Computed values

DFT (PBE) run on PdRuSi₂ (space group P2₁/m, #11), (001) in-plane biaxial strain of +2% finished: lattice constant a = 5.757 Å, lattice constant b = 3.185 Å, lattice constant c = 6.379 Å, density = 7.487 g/cm³, mean distance to the nearest neighbour = 2.446 Å, shortest distance from Si to its first shell of neighbours = 2.425 Å
DFT (r2SCAN) run on Ir₃Co₇ (space group P3m1, #156), under 2.5 GPa finished: lattice constant a = 2.615 Å, lattice constant c = 20.30 Å, density = 13.66 g/cm³, mean distance to the nearest neighbour = 2.482 Å, shortest distance from Co to its first shell of neighbours = 2.412 Å, longest distance from Co to its first shell of neighbours = 2.616 Å
DFT (PBEsol) run on InGaAs₂ (space group P6₃mc, #186), under 2 GPa finished: lattice constant a = 3.981 Å, lattice constant c = 13.31 Å, density = 6.079 g/cm³, mean distance to the nearest neighbour = 2.481 Å, mean distance from the As site to its first shell of neighbours = 2.532 Å
DFT (PBE) run on Sn₂Ge₃Te₅ (space group Cm, #8), (001) in-plane biaxial strain of +0.8% finished: lattice constant a = 14.64 Å, lattice constant b = 4.367 Å, lattice constant c = 11.04 Å, density = 5.987 g/cm³, mean distance to the nearest neighbour = 2.932 Å, shortest distance from Ge to its first shell of neighbours = 2.870 Å
DFT (PBEsol) run on Ba₂SbF (space group P4/mmm, #123) finished: lattice constant a = 5.438 Å, lattice constant c = 4.549 Å, density = 5.128 g/cm³, mean distance to the nearest neighbour = 2.925 Å
DFT-LDA run on Cr2Te3 (space group R-3), +1.2% uniaxial strain along [0001] finished: lattice constant a = 6.617 Å, lattice constant c = 17.31 Å, density = 7.390 g/cm³, mean distance to the nearest neighbour = 2.648 Å, shortest distance from Te to its first shell of neighbours = 2.642 Å, longest distance from Te to its first shell of neighbours = 2.667 Å; vs measured: unstrained Cr2Te3 (P-31c): density = 7 g/cm³
DFT-LDA run on cubic magnesium dioxide finished: lattice constant a = 4.777 Å, density = 3.431 g/cm³, mean distance to the nearest neighbour = 1.668 Å, shortest distance from O to its first shell of neighbours = 1.475 Å, longest distance from O to its first shell of neighbours = 1.475 Å; vs measured: density = 3.3 g/cm³; MgO2 (Pa-3): a = 4.839 Å (nanostructure, powder XRD matched to a JCPDF card)
DFT (PBEsol) run on wurtzite beryllium selenide finished: lattice constant a = 3.619 Å, lattice constant c = 5.971 Å, density = 4.314 g/cm³, mean distance to the nearest neighbour = 2.221 Å, shortest distance from Be to its first shell of neighbours = 2.221 Å, longest distance from Be to its first shell of neighbours = 2.231 Å; vs measured: BeSe (sphalerite, F-43m): density = 4.315 g/cm³
DFT (r2SCAN) run on cubic calcium zirconium trioxide, under 1.5 GPa finished: lattice constant a = 4.100 Å, density = 4.320 g/cm³, mean distance to the nearest neighbour = 2.220 Å, shortest distance from Zr to its first shell of neighbours = 2.050 Å, longest distance from Zr to its first shell of neighbours = 2.050 Å, change in volume = -0.870 %; vs measured: CaZrO3 (Pm-3m) at ambient pressure: a = 4.02 Å (diffraction); CaZrO3 (perovskite type, Pnma) at ambient pressure: density = 4.621 g/cm³ (X-ray cell volume)
DFT (PBEsol) run on β-NaFeO2-type lithium selenoindate, (010) in-plane biaxial strain of -2% finished: lattice constant a = 7.079 Å, lattice constant b = 8.616 Å, lattice constant c = 6.681 Å, density = 4.560 g/cm³, mean distance to the nearest neighbour = 2.522 Å, shortest distance from In to its first shell of neighbours = 2.580 Å; vs measured: LiInSe2 (Pna21): a = 7.204, b = 8.428, c = 6.805 Å (powder XRD, on the paper's own axes); unstrained LiInSe2 (orthorhombic, Pna21): density = 4.47 g/cm³
DFT (PBEsol) run on Cd₂SSe (space group P3m1, #156) finished: lattice constant a = 4.205 Å, lattice constant c = 27.45 Å, density = 5.308 g/cm³, mean distance to the nearest neighbour = 2.552 Å, shortest distance from Cd to its first shell of neighbours = 2.520 Å, longest distance from Cd to its first shell of neighbours = 2.636 Å
rVV10 run on 3R-MoTe2 (space group R3m) finished: lattice constant a = 3.610 Å, lattice constant c = 21.35 Å, density = 7.259 g/cm³, mean distance to the nearest neighbour = 2.770 Å; vs measured: MoTe2 (P63/mmc): density = 7.7 g/cm³
DFT (PBEsol) run on GeSiO₄ (space group Cmmm, #65), [010] axis strained uniaxially by +3% finished: lattice constant a = 6.083 Å, lattice constant b = 6.313 Å, lattice constant c = 2.764 Å, density = 5.155 g/cm³, mean distance to the nearest neighbour = 1.814 Å, shortest distance from Si to its first shell of neighbours = 1.804 Å
DFT (PBEsol) run on MnFeNi₆ (space group P4/mmm, #123) finished: lattice constant a = 3.500 Å, lattice constant c = 6.998 Å, density = 8.967 g/cm³, mean distance to the nearest neighbour = 2.461 Å
PBE+U run on Ca2CoMoO6 (space group I4/m) finished: lattice constant a = 5.419 Å, lattice constant c = 8.037 Å
PBE+U run on BaSr2MnF10 (space group Cmcm) finished: lattice constant a = 10.69 Å, lattice constant b = 12.83 Å, lattice constant c = 5.993 Å
DFT (PBE) run on Ta₂O₅ (ditantalum pentoxide) (space group Pmmn, #59), under 6 GPa finished: lattice constant a = 3.835 Å, lattice constant b = 13.02 Å, lattice constant c = 3.863 Å, density = 7.607 g/cm³, mean distance to the nearest neighbour = 1.931 Å, longest distance from Ta to its first shell of neighbours = 2.205 Å; vs measured: Ta2O5 (rhombic) at ambient pressure: density = 8.2 g/cm³
DFT-LDA run on Ge₄SSeTe₂ (space group C2/m, #12) finished: lattice constant a = 13.17 Å, lattice constant b = 3.998 Å, lattice constant c = 6.922 Å, density = 6.080 g/cm³, mean distance to the nearest neighbour = 2.762 Å, β of the conventional cell = 100.1 °
DFT (PBEsol) run on Ba2FeVO6 (space group Pmm2) finished: lattice constant a = 3.847 Å, lattice constant b = 8.044 Å, lattice constant c = 3.958 Å, density = 6.474 g/cm³, mean distance to the nearest neighbour = 2.031 Å
DFT (PBEsol) run on Sn₂S₃Se, two-dimensional structure finished: lattice constant a = 3.685 Å, lattice constant b = 6.376 Å, mean distance to the nearest neighbour = 2.592 Å, height between the outermost atoms = 3.095 Å
DFT (PBE) run on Mn₂Fe₂Ni (space group Fmm2, #42) finished: lattice constant a = 2.892 Å, lattice constant b = 3.951 Å, lattice constant c = 19.72 Å, density = 8.262 g/cm³, mean distance to the nearest neighbour = 2.424 Å
rVV10 run on Sn2AsBr (space group Amm2), at 1.5 GPa finished: lattice constant a = 4.276 Å, lattice constant b = 4.359 Å, lattice constant c = 12.02 Å, density = 5.815 g/cm³, mean distance to the nearest neighbour = 2.859 Å
DFT (PBE) run on PrNi₂Cd₂Al₈ (space group Cmcm, #63) finished: lattice constant a = 9.171 Å, lattice constant b = 10.45 Å, lattice constant c = 9.226 Å
DFT (PBEsol) run on Ba₂HfZrO₆ (space group P4/mmm, #123), [110] axis strained uniaxially by -1.5% finished: lattice constant a = 4.144 Å, lattice constant c = 8.351 Å, density = 7.415 g/cm³, mean distance to the nearest neighbour = 2.238 Å, shortest distance from Ba to its first shell of neighbours = 2.900 Å, longest distance from Ba to its first shell of neighbours = 2.961 Å
DFT (PBEsol) run on TaSiC₂ (space group P3m1, #156) finished: lattice constant a = 3.199 Å, lattice constant c = 16.45 Å, density = 7.962 g/cm³, mean distance to the nearest neighbour = 1.957 Å
DFT (PBEsol) run on SrAl₂ZrO₆ (space group R32, #155), under 12 GPa finished: lattice constant a = 5.165 Å, lattice constant c = 12.42 Å, density = 5.708 g/cm³, mean distance to the nearest neighbour = 1.919 Å, shortest distance from O to its first shell of neighbours = 1.823 Å, longest distance from O to its first shell of neighbours = 2.054 Å
PBE+U run on CuCrTaO₄ (space group P4₁22, #91) finished: lattice constant a = 6.278 Å, lattice constant c = 9.598 Å
DFT (PBEsol) run on CsTlTiF₆ (space group P3m1, #156), [11-20] axis strained uniaxially by -2% finished: lattice constant a = 6.028 Å, lattice constant c = 5.162 Å, density = 5.180 g/cm³, mean distance to the nearest neighbour = 2.109 Å, shortest distance from Tl to its first shell of neighbours = 2.815 Å, longest distance from Tl to its first shell of neighbours = 3.077 Å
rev-vdW-DF2 run on SnGe₃Se₄ (space group Pm, #6), [010] axis strained uniaxially by -1.2% finished: lattice constant a = 4.466 Å, lattice constant b = 3.916 Å, lattice constant c = 11.20 Å, density = 5.533 g/cm³, mean distance to the nearest neighbour = 2.614 Å, shortest distance from Ge to its first shell of neighbours = 2.567 Å
DFT (r2SCAN) run on Y₂AlSi₂ (space group Immm, #71), [010] axis strained uniaxially by +3% finished: lattice constant a = 4.045 Å, lattice constant b = 5.869 Å, lattice constant c = 8.694 Å, density = 4.199 g/cm³, mean distance to the nearest neighbour = 2.709 Å, shortest distance from Al to its first shell of neighbours = 2.649 Å; vs measured: Y2AlSi2 (Immm): a = 4.05, b = 5.748, c = 8.663 Å (diffraction, on the paper's own axes)
DFT (PBE) run on CrFeO3 (space group R32), +0.75% biaxial strain in the (11-20) plane finished: lattice constant a = 5.040 Å, lattice constant c = 13.77 Å, density = 5.163 g/cm³, mean distance to the nearest neighbour = 1.955 Å, shortest distance from Cr to its first shell of neighbours = 1.949 Å, longest distance from Cr to its first shell of neighbours = 2.041 Å; vs measured: unstrained CrFeO3 (R-3c): density = 5 g/cm³
PBE+U run on NiZnSnO4 (space group Imma) finished: lattice constant a = 6.066 Å, lattice constant b = 6.303 Å, lattice constant c = 8.663 Å